First-principles data

formula	space group	case	theory	remark	result	observed
SnSi6C7	R3m	-0.75% uniaxial strain along [0001]	GFN1-xTB (tight binding)	-	effective mass of electrons 0.62 mₑ	-
defect chalcopyrite zinc selenogallate	-	-	PBE	-	minimum optical phonon frequency ω_min at the Γ point (imaginary modes negative) 77.02 cm^-1; relative permittivity ε_r (electronic contribution, averaged over directions) 7.704; directionally averaged long-wavelength refractive index 2.776	-
silicon(IV) oxide	P6₂22	biaxially strained by +2.4% in the (0001) plane, cell otherwise fixed	non-SCC DFTB (tight binding)	-	energy relative to the unstrained structure 13.97 meV/atom; mean in-plane normal stress in the tension-positive convention 6.921 GPa	-
bcc columbium	-	-	WC	-	V/N 17.7 Å³ per atom	volume 18.07 Å³/atom (diffraction)
AlGaO₃	R3m	-	PBE	doubtful: it includes the strain energy of another functional's geometry	formation energy from the elements -2.28 eV per atom	-
RhCu3	Cmmm	+1.5% biaxial strain in the (001) plane, other dimensions held	PET-OMAD-S (machine-learned potential)	-	minimum optical phonon frequency ω_min at the Γ point (imaginary modes negative) 81.05 cm^-1	-
calcium magnesium nitride	P3̄m1	-	PBE	-	computed band gap E_g 2.01 eV	band gap 3.2 eV (trigonal P-3m1, powder, 300 K, diffuse reflectance)
γ-titanium monoaluminide	P4/mmm	+1% [100] uniaxial strain	PBEsol	-	computed band gap E_g 0.00 eV	unstrained TiAl (phase not stated): band gap 0 eV (metallic, no gap)